Computed values

LaMgSn₂ (I4̄2m, no. 121) by r²SCAN => modulus of rigidity 37 GPa, Young's modulus of elasticity 92 GPa
Lu16Zr15TiO56 (Cm) by r²SCAN => formation enthalpy -3.7 eV atom⁻¹
NiPt(CN)6 (Fm-3m) by r²SCAN => total magnetic moment per atom 0.0 Bohr magnetons per atom
KNi₄Sb₂ (R3̄m, no. 166) by r²SCAN => total magnetic moment per atom 0.0 Bohr magnetons per atom
Cu₁₆Cd₇SnSi₈Se₂₄S₈ (Cm, no. 8) by HSEsol => mean atomic volume 21 Å³/atom
zinc-blende GeSi (F-43m) by r²SCAN => total magnetic moment per atom 0.0 Bohr magnetons per atom
ordered ZnSiAs₁.₅P₀.₅ (C2, no. 5) by r²SCAN => electronic part of the relative permittivity at the r²SCAN level 10.58
ordered LaGa₀.₁₂₅Al₀.₈₇₅O₃ (R3̄, no. 148) by HSE06, of the electrons alone, at long wavelengths => n 2.044, optical birefringence 0.017
MoSe₁₁F₇₂ (P3̄, no. 147) by optB86b-vdW => ρ 3.29 g/cm^3, decomposition energy ΔEd (compound minus competing phases) 1 meV atom⁻¹
Mg₂In₆Sn (C2/m, no. 12) by r2SCAN+rVV10 => modulus of rigidity 8 GPa, Young's modulus of elasticity 24 GPa
MgVO₃ (Cmcm, no. 63) by r²SCAN => mean atomic volume 14 Å³/atom; vs measured: MgVO3 (Cmmm): volume 13.88 Å³/atom (diffraction)
Ag₂CdGeS₄ (Pna2₁, no. 33), (1 0 0) facet by r²SCAN => r2SCAN molecular adsorption energy of H₂ -0.06 eV
NiZr(BO₃)₂ (R3̄, no. 148) by r2SCAN+U, with HSE06's ε∞ => highest zone-centre phonon wavenumber with the longitudinal-optical (LO) correction 1391 cm-1
BiSc₃(BO₃)₄ (R32, no. 155) by r2SCAN+rVV10 => formation enthalpy -3.0 eV atom⁻¹
Sc₂BiSe (P6₃/mmc, no. 194), (101̄0) facet by r2SCAN+rVV10 => E_surf 0.9 J/m^2
Ir₂GaSn₂ (P6₃/mmc, no. 194) by r²SCAN => ρ 11.69 g/cm^3, cohesion energy 4.90 eV atom⁻¹, DOS at the Fermi level 0.452 per eV per atom
FeIr₄ (I4/m, no. 87) by r2SCAN+rVV10 => bulk modulus B0 331 GPa
Zr₄AlC₂ (Cmcm, no. 63), (1 3 0) facet by r²SCAN => vacuum work function 3.7 eV
In₂TeS₂ (I4₁md, no. 109) by the study of doping limits (r2SCAN+rVV10, against HSE06's band edges) => p-type Fermi level limit above Ev 0.47 eV
Ba₃MgO₄ (Pnma, no. 62) by r2SCAN+rVV10 => mean atomic volume 18 Å³/atom
chalcopyrite CdSiAs2 (I-42d) by r2SCAN+D4 => total magnetic moment per atom 0.0 Bohr magnetons per atom
Ti4VGe3 (P-31m), (10-12) surface by r²SCAN => E_surf 1.9 J/m^2
bismuth orthoniobate (BiNbO₄) (P1̄, no. 2), Ni interstitial by r2SCAN, against HSE06's band edges => defect donor level below the conduction band edge 1.04 eV, depth of the deepest CTL from the closest band edge 1.55 eV
ordered Mg₀.₂₅Cd₀.₂₅Zn₀.₅O (Pm, no. 6) by r²SCAN => total magnetic moment per atom 0.0 Bohr magnetons per atom